{"formula": "rhombohedral MgCdS₂", "sg": "#160", "xc": "r2SCAN meta-GGA", "volume per atom [Å³/atom]": 24.0}
{"formula": "Nb2Pt3Zn", "sg": "P4/mmm", "xc": "SevenNet-0 (machine-learned potential)", "volume per atom [Å³/atom]": 16.1}
{"formula": "AlGa3P2Sb2", "sg": "C2", "xc": "DFT (PBEsol)", "volume per atom [Å³/atom]": 24.0}
{"formula": "tetragonal LaZnGa", "sg": "#129", "xc": "HISS", "volume per atom [Å³/atom]": 24.0}
{"formula": "double perovskite Cs₂InBiCl₆", "xc": "r2SCAN+SOC", "volume per atom [Å³/atom]": 35.2}
{"formula": "cubic Na₃YO₃", "sg": "#221", "xc": "DFT-LDA", "volume per atom [Å³/atom]": 13.7}
{"formula": "orthorhombic Rb₂NbCl₃F", "sg": "#71", "xc": "HSE06 hybrid DFT", "volume per atom [Å³/atom]": 26.2}
{"formula": "CaO2", "sg": "Pna21", "xc": "r2SCAN+D3(BJ)-ATM", "volume per atom [Å³/atom]": 12.3}
{"formula": "MnRh2Ga", "sg": "Fm-3m", "case": "+1.5% uniaxial strain along [001]", "xc": "r2SCAN+rVV10", "volume per atom [Å³/atom]": 13.6}
{"formula": "tetragonal Cu₂InGaS₄", "sg": "#82", "xc": "PET-OMat-S (machine-learned potential)", "volume per atom [Å³/atom]": 20.4}
{"formula": "monoclinic SnS", "sg": "#11", "xc": "rVV10", "volume per atom [Å³/atom]": 25.6, "expt.": "SnS (Pnma): volume 24.19 Å³/atom (diffraction)"}
{"formula": "rhombohedral Ti₂InN", "sg": "#160", "xc": "SevenNet-l3i5 (machine-learned potential)", "volume per atom [Å³/atom]": 14.6}
{"formula": "NaLiCuPS4", "sg": "I-4", "xc": "HSEsol", "volume per atom [Å³/atom]": 19.2}
{"formula": "YLiGa", "sg": "P63/mmc", "case": "at 4 GPa", "xc": "r2SCAN+SOC", "volume per atom [Å³/atom]": 19.8}
{"formula": "HfMoGe", "sg": "Pnma", "case": "+1% uniaxial strain along [010]", "xc": "HISS", "volume per atom [Å³/atom]": 16.9}
{"formula": "rhombohedral AuGaO₂", "sg": "#166", "case": "at 5 GPa", "xc": "HSE06 hybrid DFT", "volume per atom [Å³/atom]": 11.7}